1. PbRuO3 in Pm-3m, no. 221, at 2.5 GPa: DFT (PBEsol) volume per atom 12 Å³ per atom
2. ordered HgSe0.25Te0.75 in P-43m, no. 215: SevenNet-0+D3(BJ) (machine-learned potential) volume per atom 34 Å³ per atom
3. Mg6ZnS7 in R-3m, no. 166, -0.75% biaxial strain in the (0001) plane: DFT (PBE) volume per atom 18 Å³ per atom
4. CdHgZnS3 in P3m1, no. 156: Stillinger-Weber (force field) volume per atom 23 Å³ per atom
5. ordered Cd0.2Hg0.8Te in I-4m2, no. 119: PW91 volume per atom 37 Å³ per atom
6. β-PbF2: LAK volume per atom 18 Å³ per atom; vs measured: volume 18.02 Å³/atom (diffraction)
7. fluorite-type YH2: DFT (LDA) volume per atom 11 Å³ per atom; vs measured: volume 12.02 Å³/atom (diffraction)
8. TiO2 in P3221, no. 154, +1.6% biaxial strain in the (0001) plane: DFT (r2SCAN) volume per atom 20 Å³ per atom; vs measured: unstrained TiO2 (P42/mnm): volume 10.41 Å³/atom (diffraction)
9. ZrGeO4 in P-4m2, no. 115: rigid-ion Morse (force field) volume per atom 11 Å³ per atom; vs measured: ZrGeO4 (I41/a): volume 10.41 Å³/atom (diffraction)
10. ordered Sr0.5Ca0.5Mg2 in P63mc, no. 186, -1.5% biaxial strain in the (0001) plane: PET-OMat-S (machine-learned potential) volume per atom 29 Å³ per atom
11. BiSb in P4/mmm: DFT (PBEsol) volume per atom 31 Å³ per atom
12. delafossite YCuO2 in R-3m, +1% uniaxial strain along [0001]: DFT (PBE) volume per atom 16 Å³ per atom
13. CoAgCuAl in I-4m2, -2% biaxial strain in the (001) plane: PET-OMat-S (machine-learned potential) volume per atom 13 Å³ per atom
14. gray tin (Sn): revTPSS volume per atom 35 Å³ per atom; vs measured: volume 34.19 Å³/atom (diffraction)
15. ZrCl4 in P2/c, no. 13, +1.5% biaxial strain in the (010) plane: PBE+D3(BJ) volume per atom 28 Å³ per atom; vs measured: unstrained ZrCl4 (P2/c): volume 27.82 Å³/atom (diffraction)
16. NiCu5 in C2/m, no. 12, -2.25% biaxial strain in the (001) plane: EAM (force field) volume per atom 11 Å³ per atom